[HSEsol] ScRhNiZn [F-43m, No. 216]: computed E_gap = 0.0 eV
[LDA] BI3 [P6_3/m, No. 176]: computed E_gap = 2.4 eV
[optB86b-vdW] Ti2PdAg [Fm-3m, No. 225], on the lattice of Sc2PdAg: computed E_gap = 0.0 eV
[HSE06] CdSn2I6 [C2/m], +0.5% uniaxial strain along [100]: computed E_gap = 2.2 eV
[DD-r2SCANH] Na2ScSbTe4 [P2/m, No. 10]: computed E_gap = 1.6 eV
[AK13] KMg4Sb3 [R-3m, No. 166]: computed E_gap = 1.6 eV
[DD-r2SCANH] CsRbAu2O4 [Amm2, No. 38]: computed E_gap = 4.8 eV
[r2SCAN+D3(BJ)] N [C2/c, No. 15], -1% uniaxial strain along [001]: computed E_gap = 8.0 eV [experimental value: N2 (Pa-3): optical gap 8.5 eV (film, 6 K, VUV absorption)]
[HSE06] Zn2Y2Cu2As3P [Cm, No. 8], +2% biaxial strain in the (001) plane: computed E_gap = 0.4 eV
[PBEsol+SOC] Ni7Zn [Fm-3m, No. 225]: computed E_gap = 0.0 eV
[HSE06] Ge4SSeTe2 [R3m, No. 160], at 6 GPa: computed E_gap = 0.3 eV
[r2SCAN+rVV10] SiS2 [P42/nmc]: computed E_gap = 1.9 eV